First-principles data

Compound	Space group	Case	Theory	Remark	Result	experiment
HfSnGeSiO8	Cmm2	1 + 1 superlattice	MACE-MPA-0 (machine-learned potential)	-	cell volume per atom 10.6 Å³/atom	-
Mo2W2SeTe7	No. 6	superlattice with a 1 + 1 repeat	rev-vdW-DF2	doubtful	hole effective mass (harmonic mean over directions) 1.646 m₀	-
CsSnIClBr	No. 47	superlattice with a 1 + 1 repeat	DFT (r2SCAN)	-	effective mass of electrons 0.09 m₀	-
InGa3As2P2	Pm	2 + 2 superlattice	DFT (PBEsol)	-	cell volume per atom 22.6 Å³/atom	-
WMoNi6	P-6m2	-	MACE-MPA-0 (machine-learned potential)	-	isotropic shear modulus μ (Hill approximation) 88.46 GPa; Young's modulus E in the Hill approximation 232.7 GPa; elastic tensor component C11 330.1 GPa; elastic tensor component C12 145.9 GPa; elastic tensor component C13 140.5 GPa; elastic tensor component C33 374.7 GPa	-
ScGaIn2O6	P-3m1	2 + 2 superlattice	SevenNet-l3i5+D3(BJ) (machine-learned potential)	-	cell volume per atom 12.4 Å³/atom	-
V4C2AsP	P-3m1	2 + 2 superlattice	DFT (r2SCAN)	-	theoretical density 6.067 g/cc; mean nearest-neighbour distance 2.168 Å; a 3.088 Å; unit-cell edge length c 22.11 Å; As–neighbour distance averaged over the 6 closest atoms 2.531 Å; P–neighbour distance averaged over the 6 closest atoms 2.415 Å	-
tungsten diselenide (WSe2)	-	sheet, 2L, parallel, top-layer Se over bottom-layer W	DFT-LDA	-	calculated minimum direct band gap 1.664 eV	-
Fe2Co4MnNi	No. 123	superlattice with a 1 + 1 repeat	MEAM (force field)	-	isotropic shear modulus μ (Hill approximation) 76.04 GPa; Young's modulus E in the Hill approximation 202.8 GPa; elastic tensor component C11 270.1 GPa; elastic tensor component C12 149.4 GPa; elastic tensor component C13 181.6 GPa; elastic tensor component C33 266.9 GPa	-
YAuZn	No. 107	-	PET-OMAD-S (machine-learned potential)	-	isotropic shear modulus μ (Hill approximation) 21.45 GPa; Young's modulus E in the Hill approximation 59.38 GPa; elastic tensor component C11 101.0 GPa; elastic tensor component C12 67.40 GPa; elastic tensor component C13 83.08 GPa; elastic tensor component C33 115.7 GPa	-
Mn3Cu3Sn2	No. 187	superlattice with a 1 + 1 repeat	DFT (PBE)	-	calculated energy band gap 0.00 eV	-
Al2GeI2	-	sheet, two layers, turned 180°, I over I	r2SCAN+D3(BJ)	-	DOS near EF (about ±0.2 eV) 0.186 states/eV per atom	-
NaLiTeSe	P3m1	2 + 2 superlattice	DFT (r2SCAN)	-	cell volume per atom 26.0 Å³/atom	-
Zn2C2Co3Ni3	No. 166	superlattice with a 1 + 1 repeat	DFT (PBEsol)	-	cell volume per atom 10.1 Å³/atom	-
hafnium orthosilicate (HfSiO4)	No. 65	-	AM05	-	effective mass of electrons 0.54 m₀	-
4H-gold	-	-	EAM (force field)	-	cell volume per atom 17.0 Å³/atom	Au (Fm-3m): volume = 16.88 Å³/atom (293 K, diffraction)
ordered Ta0.5Nb0.5P	No. 44	-	DFT (r2SCAN)	doubtful: it includes the strain energy of another functional's geometry	ΔEf -1.07 eV atom⁻¹	-
FeB-type titanium monosilicide	-	-	DFT (PBEsol)	-	DOS near EF (about ±0.4 eV) 0.401 states/eV per atom	-
2H-AuAlO2	No. 194	-	DFT (PBE)	-	theoretical density 9.277 g/cc; mean nearest-neighbour distance 1.988 Å; a 2.929 Å; unit-cell edge length c 12.33 Å; Al–neighbour distance averaged over the 6 closest atoms 1.939 Å	-
MoSeTe	No. 187	-	PBE+D3(BJ)	-	theoretical density 7.672 g/cc; mean nearest-neighbour distance 2.625 Å; a 3.384 Å; unit-cell edge length c 13.21 Å; Mo–neighbour distance averaged over the 6 closest atoms 2.625 Å	-
LaCeCu2Sn2	P-3m1	1 + 1 superlattice	DFT (r2SCAN)	-	total magnetic moment per atom 0.16 Bohr magnetons per atom	-
B2S2Te	-	sheet	revPBE+D3(BJ)	-	calculated energy band gap 0.00 eV	-
Sn4SSeTe2	Pm	-	DFT-LDA	-	ΔEf -0.30 eV atom⁻¹	-
CaZrIr4	No. 51	superlattice with a 2 + 2 repeat	PET-OMAD-S (machine-learned potential)	-	B0 204 GPa	-
Cd2Zn2Se2TeS	No. 156	superlattice with a 2 + 2 repeat	MACE-MPA-0+D3(BJ) (machine-learned potential)	-	cell volume per atom 26.3 Å³/atom	-
PdPtGe2	No. 26	superlattice with a 1 + 1 repeat	DFT-LDA	-	DOS near EF (about ±0.4 eV) 0.303 states/eV per atom	-
Fe2MnCoB4	Pm	2 + 2 superlattice	DFT (PBE)	-	DOS near EF (about ±0.4 eV) 0.606 states/eV per atom; near-EF spin polarization -42.18 %; highest spin magnetic moment among all atomic sites 1.821 Bohr magnetons	-
PtPdSiGe	No. 7	superlattice with a 2 + 2 repeat	PET-OMAD-S (machine-learned potential)	-	cell volume per atom 15.4 Å³/atom	-
MgCdZn2S4	No. 156	superlattice with a 1 + 1 repeat	DFT (PBEsol)	-	theoretical density 3.848 g/cc; mean nearest-neighbour distance 2.362 Å; a 3.912 Å; unit-cell edge length c 12.88 Å; Cd–neighbour distance averaged over the 4 closest atoms 2.482 Å; Mg–neighbour distance averaged over the 4 closest atoms 2.423 Å	-
VTeSe	-	sheet, two layers, turned 180°, Se over a hollow	PBE+D3(BJ)	-	a 3.424 Å; mean nearest-neighbour distance 2.552 Å; distance between the outermost atomic planes 9.633 Å; centre-to-centre interlayer spacing 6.293 Å	-
PtPdTe2Se2	No. 3	superlattice with a 2 + 2 repeat	rVV10	-	DOS near EF (about ±0.4 eV) 0.406 states/eV per atom	-
TaMo	P4/mmm	3 + 3 superlattice	EAM (force field)	-	cell volume per atom 16.7 Å³/atom	-